First-principles data

Compound & Space group & System & Method & Remark & Result & observed \\
\hline
PdCoOS & R3m & -1% biaxial strain in the (11-20) plane & LAK & - & volume 13.6 Å³/atom & - \\
ordered Zr0.25Ti0.75O2 & P2/m & -3% equibiaxial strain in (010) & GFN1-xTB (tight binding) & - & calculated smallest direct gap 1.515 eV & - \\
TaNbO5 & C2/m & 6 GPa & GLLB-SC & - & calculated smallest direct gap 4.175 eV & - \\
smithsonite (ZnCO3) & - & -3% equibiaxial strain in (10-10) & DFT-PBEsol & - & mean electron mass 0.70 m_e & - \\
Ge5Si & P3m1 & +1% biaxial strain in the (0001) plane & PET-MAD-S 1.6 (machine-learned potential) & - & volume 22.7 Å³/atom & - \\
beta-Si3N4 & - & +2% equibiaxial strain in (0001) & PBE+D3(BJ) & - & mean electron mass 0.69 m_e & Si3N4 (amorphous): electron mass = 0.5 m_e (film, approximate value) \\
GeSn2C3 & P3m1 & - & DFT (LDA) & doubtful: it includes the strain energy of another functional's geometry & energy of formation 1.11 eV/atom & - \\
PrLaAl2Si2 & Imm2 & - & PET-OMat-S (machine-learned potential) & - & lowest optical phonon at the zone centre (negative if imaginary) 102.6 cm⁻¹ & - \\
Zr3TiS4Se4 & P3m1 & - & PBE+D3(BJ) & without LO-TO splitting & top optical phonon 333 cm-1 & - \\
FeSi-type RuSi & - & - & HSE06@PBE & doubtful: the step to a band edge, which was taken from another method's bands, may not hold here & calculated smallest direct gap 0.401 eV & band gap = 0.26 eV (electrical transport) \\
Sn8S3Se3Te2 & Pm & - & revTPSS & - & calculated smallest direct gap 0.538 eV & - \\
ZrO2 & I41/amd & using the TiO2 cell parameters & DFT-PBE & - & calculated smallest direct gap 4.102 eV & unstrained ZrO2 (monoclinic, P21/c): smallest direct gap = 5.3 eV (electron energy loss spectroscopy) \\